Calculated properties

Formula & Symmetry & Case & observed & Method & θD^el [K] \\
\hline
orthorhombic ordered CdS0.5Te0.5 & Pmc2_1 & - & - & DFT-r2SCAN & 181.1 \\
rhombohedral CeNF & R-3m & at the lattice parameters of ThNF & - & DFT-PBEsol & 344.7 \\
rhombohedral InCoS2 & R-3m & - & - & DFT-PBEsol & 276.7 \\
Li2MgI4 & Cmmm & - & - & vdW-DF2 & 178.8 \\
triclinic AlSe2 & P1 & - & - & DFT-r2SCAN & 227.2 \\
trigonal ScHfTaO6 & P-31c & - & - & DFT-r2SCAN & 507.2 \\
tetragonal TiTa2Mo & P4/mmm & - & - & EAM (force field) & 302.6 \\
Nb2Ir2GaBi & I-42d & - & - & HSE12s & 313.6 \\
Ba5As2OTe & P4/mmm & - & - & DFT-r2SCAN & 207.1 \\
monoclinic Rh4CuNiAl6 & C2/m & - & - & DFT-r2SCAN & 439.6 \\
rhombohedral ordered RhAl0.625Ga0.375 & R3 & - & - & PET-OMAD-S+D3(BJ) (machine-learned potential) & 386.4 \\
Pd2Au3In2 & C2/m & - & - & DFT-r2SCAN & 185.9 \\
hexagonal iridium monosilicide & P6_3/mmc & - & - & DFT-r2SCAN & 361.3 \\
orthorhombic TaPtSi & Cmcm & - & TaPtSi (Pnma): Debye temperature 318 K (polycrystal, calorimetric, low-temperature specific heat) & PET-OMat-S (machine-learned potential) & 318.0 \\
hexagonal SrAgBi & P-6m2 & - & - & DFT-r2SCAN & 177.3 \\
InPbBi & Cm & - & - & DFT-r2SCAN & 128.5 \\
LiMgCoPb & F-43m & on the lattice of LiMgPtPb & - & DFT-PBEsol & 259.2 \\
monoclinic NbMo & C2/m & - & Nb0.5Mo0.5 (alloy, bcc, Im-3m): Debye temperature 380 K (calorimetric) & DFT-r2SCAN & 377.8 \\
orthorhombic MgCrMn2B4 & Pmmm & - & - & DFT-PBEsol & 844.6 \\
Nb5Pt & C2/m & - & - & DFT-PBEsol & 323.8 \\
tetragonal TaPd2Au & I4/mmm & at the lattice parameters of TaPd2Cu & - & DFT-PBEsol & 364.3 \\
trigonal Li2ThBi2 & P-3m1 & - & - & DFT-PBEsol & 181.1 \\
tetragonal Pd2Ge & P4/nmm & - & - & PET-MAD-S 1.6 (machine-learned potential) & 238.5 \\
NaSrSbCl6 & P312 & on the lattice of NaCaSbCl6 & - & DFT-r2SCAN & 190.2 \\